Calculated properties

* Zn2Cd2SSe2Te in Amm2, No. 38: MACE-MPA-0 (machine-learned potential) atomic volume 27.4 A^3/atom
* Sc3Sn in Pm-3m: PET-OMat-S (machine-learned potential) atomic volume 23.0 A^3/atom
* V4W in R-3m, No. 166, P = 4.5 GPa: PET-OMat-S (machine-learned potential) atomic volume 13.7 A^3/atom
* GdI3O9 in P2_1/c, No. 14: PBEsol atomic volume 14.4 A^3/atom; vs experimental value: volume = 15.49 Å³/atom (diffraction)
* In2Ga2NSb3 in R-3m, No. 166: optPBE-vdW atomic volume 22.9 A^3/atom
* Sn5SSe3Te in R3m, No. 160, P = 4 GPa: r²SCAN atomic volume 25.8 A^3/atom
* Ti2CrIr2CuGa2 in P-4m2, No. 115, +1.5% strain applied along the [100] axis: SevenNet-l3i5 (machine-learned potential) atomic volume 14.0 A^3/atom
* ZrSn2S6 in R-3: rVV10 atomic volume 23.8 A^3/atom
* Ti2Mn2Pd2AlGe in P-4m2, No. 115: HSE06 atomic volume 13.6 A^3/atom
* L12 TiPt3 in Pm-3m: r²SCAN atomic volume 15.1 A^3/atom; vs experimental value: volume = 14.80 Å³/atom (diffraction)
* Sr3Zn6Sn3PbGe2 in Fmm2, No. 42: PET-OMat-S (machine-learned potential) atomic volume 24.5 A^3/atom
* MoWS6 in P4mm, No. 99: r²SCAN atomic volume 30.1 A^3/atom
* MoPd8 in I4/mmm, No. 139: PBEsol atomic volume 14.5 A^3/atom
* Sc4RhCu2Ga in R-3m: PET-OMat-S (machine-learned potential) atomic volume 17.6 A^3/atom
* RbMgLiTe2 in I-4m2: HSE06 atomic volume 32.3 A^3/atom
* Al4As3Sb in I-42m, No. 121: WC atomic volume 24.4 A^3/atom